Calculated properties

1. Cd4Hg2S3TeSe2 (Cm), -3.6% biaxial strain in (001), no Poisson relaxation: HSE computed minimum vertical band gap 0.752 eV
2. MgZnO2 (P-4m2): GGA-PBEsol computed minimum vertical band gap 1.890 eV; vs experimental value: MgZnO2 (alloy, P63mc): band gap 4.5 eV (film)
3. AlB4N4P (R3m), +1.2% shear strain between [11-20] and [1-100]: mBEEF (remark: doubtful: the gap is so narrow that the bands may be crossed or inverted) computed minimum vertical band gap 1.735 eV
4. Mg2Zn3Te5 (I-4m2), uniaxially strained by -0.75% along [110]: LDA computed minimum vertical band gap 1.577 eV
5. In2Ga4NP4As (P1), -0.5% biaxial strain in the (100) plane: HSE computed minimum vertical band gap 1.089 eV, E(ε) − E(0) 0.516 meV/atom, average in-plane normal stress (+ tensile, − compressive) -0.808 GPa
6. GaSeS (Pmna): HISS computed minimum vertical band gap 3.376 eV
7. Zn2Ga2O5 (R3m), -1.5% biaxial strain in the (10-10) plane: r2SCAN+D4 computed minimum vertical band gap 1.803 eV
8. CdGa4P4Se (R3m), on the lattice of CdAl4P4Se: M08-HX computed minimum vertical band gap 4.620 eV
9. RbPbIrH6 (F-43m): HSE computed minimum vertical band gap 3.215 eV
10. 2H-tungsten diselenide, biaxially strained by +3% in the (0001) plane: HSE computed minimum vertical band gap 1.560 eV; vs experimental value: unstrained WSe2 (P63/mmc): smallest direct gap 1.62 eV (spectroscopic ellipsometry)
11. GeSiC2 (P-6m2), uniaxially strained by -0.5% along [11-20]: HSE06+D3(BJ) computed minimum vertical band gap 2.352 eV, E(ε) − E(0) 0.519 meV/atom, tension-positive uniaxial stress -2.372 GPa
12. Rb2CaCl2I2 (I4/mmm), at 4.5 gigapascals: LAK computed minimum vertical band gap 4.657 eV